Computed values

Compound	Symmetry	Case	Functional	Result	measured
Pt<sub>5</sub>SiAs	P4/mmm, no. 123	-	MACE-MPA-0 (machine-learned potential)	lowest optical phonon frequency at Γ (imaginary shown as negative) -136.5 1/cm	-
HfTeH2	R-3m	-	rVV10	K<sub>0</sub> 50 GPa	-
HfSn<sub>2</sub>Se<sub>5</sub>Te	Cm, no. 8	-	rVV10	theoretical E<sub>gap</sub> 0.0 eV	-
L10 VPt	-	(100) biaxial strain, ε = +3%	PBEsol+DMFT	highest long-lived on-site d-electron moment in the paramagnetic (PM) phase 0.442 μB; maximum instantaneous local moment of a d shell 1.984 μB; mass enhancement m*/m 1.459	-
InGa<sub>2</sub>Al<sub>2</sub>As<sub>5</sub>	I-4m2, no. 119	-	GFN1-xTB (tight binding)	lowest optical phonon frequency at Γ (imaginary shown as negative) 28.08 1/cm	-
HgZn<sub>2</sub>SeTe<sub>2</sub>	Imm2, no. 44	-	DFT (PBEsol)	lowest optical phonon frequency at Γ (imaginary shown as negative) 31.36 1/cm; average κ<sub>L</sub> at 300 K 2.921 W m⁻¹ K⁻¹; mean κ<sub>lat</sub> of the monoisotopic crystal at T = 300 K 2.946 W m⁻¹ K⁻¹	-
TaPd<sub>2</sub>	Immm, no. 71	-	r2SCAN meta-GGA	a-axis length 2.876 Å; length of lattice vector b 3.839 Å; lattice parameter c 8.443 Å; density 14.03 g cm⁻³; average nearest-neighbor distance ⟨d<sub>NN</sub>⟩ 2.774 Å; shortest bond length from Ta to its first coordination sphere 2.774 Å	a = 2.896, b = 3.79, c = 8.397 Å (diffraction, on the paper's own axes)
ScCuTe<sub>2</sub>	P-42<sub>1</sub>m, no. 113	-	HSE06 hybrid DFT	mean atomic volume 25 Å³/atom	-